DFT results

According to vdW-DF3-opt2, SnIrZr (P-62c, No. 190) has an a of 7.352 angstrom and a c of 7.341 angstrom. Experiment gives it a = 7.321, c = 7.322 Å (single crystal, single-crystal X-ray diffraction).

At the PBE0 level, cubic AlSb shows an electronic dielectric constant of 9.74. When AlSb (F-43m) is measured, the electronic permittivity is 10.24 (zincblende, from refractive index).